crystal of MgTe grown at anion share 1 and a temperature of 600 °C, with lithium doping of 10^17.65 per cm³ by VASP (PBEsol with hybrid band edges) (remark: in holes, at the solubility limit) -> log₁₀(doping limit/cm⁻³) 10.88
MnThGe (P4/nmm) by PBE -> calculated density 9.57 g/cm3, decomposition energy (negative if stable) 74 meV/atom, E_coh 5.09 eV atom⁻¹, total density of states (TDOS) at EF 0.64 per eV per atom
60 nm As-doped Ge (4×10¹⁹ cm⁻³) on Al-doped Ge (1×10¹⁷ cm⁻³), annealed at 800 °C for 0.03 s by r2SCAN solubilities by mass action, with pair-diffusion equations -> active dopant concentration at the surface 2.93 10¹⁹ cm⁻³
hexagonal AlYO₃ by r2SCAN+rVV10 -> volume per atom 11.7 Å^3/atom; vs experiment: volume = 12.34 Å³/atom (diffraction)
rock-salt HgTe (Fm-3m), (311) surface by PBE -> E_surf 0.11 J m-2
Cs2Mg2(SO4)3 (P213), (100) surface by r2SCAN -> E_surf 0.62 J m-2
Al₂Ba (Fd3̄m), (111) slab by PBE -> vacuum work function 1.74 eV
Pb₂TlCl₇ (C2/m), (100) slab by r2SCAN+rVV10 -> E_surf 0.15 J m-2